Simulation summary

| crystal | space group | system | experimental value | functional | remark | result |
|---|---|---|---|---|---|---|
| Pt10AuAlP2 | Pmmm | - | - | MACE-MPA-0 (machine-learned potential) | - | lowest q = 0 optical phonon frequency ν$_{opt}$ (minus sign if imaginary) 51.08 cm^-1 |
| SnZn$_{4}$O$_{5}$ | #160 | - | - | DFT (PBEsol) | - | volume 13 Å3/atom |
| CoCuAl$_{2}$ | #123 | - | - | SevenNet-0 (machine-learned potential) | doubtful: it relaxed to a cell whose proportions differ from the given one's by over 8% | single-crystal elastic constant C44 59.28 GPa; isotropic Poisson ratio (VRH) 0.388; polycrystalline longitudinal sound velocity 5.855 km s⁻¹; polycrystalline shear wave velocity 2.509 km s⁻¹; Debye temperature (elastic) 363.6 K |
| Ga$_{5}$AlN$_{6}$ | #146 | - | - | GFN1-xTB (tight binding) | - | lowest q = 0 optical phonon frequency ν$_{opt}$ (minus sign if imaginary) 99.26 cm^-1 |
| β-silicon nitride | #176 | +2% uniaxial strain along [1-100], other dimensions held | - | GFN1-xTB (tight binding) | - | E$_{strained}$ − E$_{unstrained}$ 4.472 meV/atom; applied uniaxial stress (σ > 0 for tension) 6.277 GPa |
| nickel(II) oxide | - | 2D sheet | - | DFT (PBE) | - | average nearest-neighbour interatomic distance 1.916 Å; out-of-plane distance between the outermost atoms 0.000 Å; cell parameter a 2.709 Å; average distance from the Ni site to its 4 nearest neighbors 1.916 Å |
| Mo₃ReS₈ | #187 | +1% axial strain in the [11-20] direction | - | rev-vdW-DF2 | - | density of states N(E) averaged over approximately E$_{F}$ ± 0.4 eV 0.256 states/eV per atom |
| rhombohedral bismuth | - | - | volume = 35.07 Å³/atom (78 K, diffraction) | DFT (PBE) | - | volume 37 Å3/atom |